Crystal  Symmetry  System  Functional  Remark  Result  experiment
cubic CsAu  Fm-3m, #225  -  LC-ωPBE  -  volume 51.5 Å³ per atom  CsAu (Pm-3m): volume 38.71 Å³/atom (diffraction)
rhombohedral Y6BiO12  R-3, #148  -4.5% biaxial strain in the (11-20) plane, other dimensions held  MACE-MPA-0 (machine-learned potential)  without LO-TO splitting  highest zone-center phonon 684 cm⁻¹  -
PbZnSn2Se4  C2/m  on the lattice of PbCdSn2Se4  hybrid DFT (HSE06)  -  calculated band gap 0.62 eV  -
tetragonal FeAgNi  I4mm, #107  on the lattice of FeRhNi  DFT-PBEsol  -  lowest optical phonon at the zone centre (negative if imaginary) 154.4 cm⁻¹  -
tetragonal ordered AlP0.75As0.25  I-42m, #121  -1.2% uniaxial strain along [001]  DFT (r2SCAN)  -  volume 21.0 Å³ per atom  -
tetragonal V3In  P4/mmm, #123  -  r2SCAN-L  -  volume 15.3 Å³ per atom  -
monoclinic MoTa2VC2  Pm, #6  -  PET-OMAD-S (machine-learned potential)  -  lowest optical phonon at the zone centre (negative if imaginary) 126.8 cm⁻¹  -
triclinic ordered TiSnTe1.5S0.5Se2  P1, #1  -  SevenNet-l3i5 (machine-learned potential)  -  lowest optical phonon at the zone centre (negative if imaginary) 20.15 cm⁻¹  -
orthorhombic IrAlS  Pmn21, #31  -  SOGGA  -  calculated smallest direct gap 0.887 eV  -
monoclinic ordered Sr2SnTe0.5Se2.5  C2/m, #12  -  MACE-MPA-0 (machine-learned potential)  -  shear modulus (Hill average) 23.69 GPa; Young's modulus (Hill average) 59.25 GPa; Poisson's ratio (Hill average) 0.251; longitudinal speed of sound in a polycrystal 3.825 km/s; transverse speed of sound in a polycrystal 2.207 km/s; elastic Debye temperature 230.8 K  -
monoclinic Si4Ge3C  Cm, #8  -  DFT (r2SCAN)  -  density of states within about 0.4 eV of the Fermi level 0.060 states/eV per atom; highest zone-centre vibration of the computed cell 715.2 cm⁻¹; energy of mixing from SiGe and SiC in the C2/m structure 153.0 meV/atom  -
CaZnHf2O6  Imm2  -  MACE-MPA-0 (machine-learned potential)  -  lowest optical phonon at the zone centre (negative if imaginary) -82.56 cm⁻¹  -
tetragonal V4GaGe  P4/mmm, #123  -  HISS+SOC  -  calculated band gap 0.00 eV  -
MgCuPd2  P4/mmm  -  MS1  -  volume 14.1 Å³ per atom  -
tetragonal Ti2Ge  P4/nmm, #129  -  DFT-PBEsol  -  density of states within about 0.2 eV of the Fermi level 0.873 states/eV per atom; Drude plasma energy (mean over directions) 3.575 eV; Drude plasma energy (in the basal plane) 4.043 eV; Drude plasma energy (along c) 2.378 eV; resistivity times mean free path, ρλ (mean over directions) 12.72 10⁻¹⁶ Ω m²; resistivity times mean free path, ρλ (in the basal plane) 10.06 10⁻¹⁶ Ω m²  -
orthorhombic RuAu  Fddd, #70  -  DFT-PBEsol  -  volume 15.0 Å³ per atom  -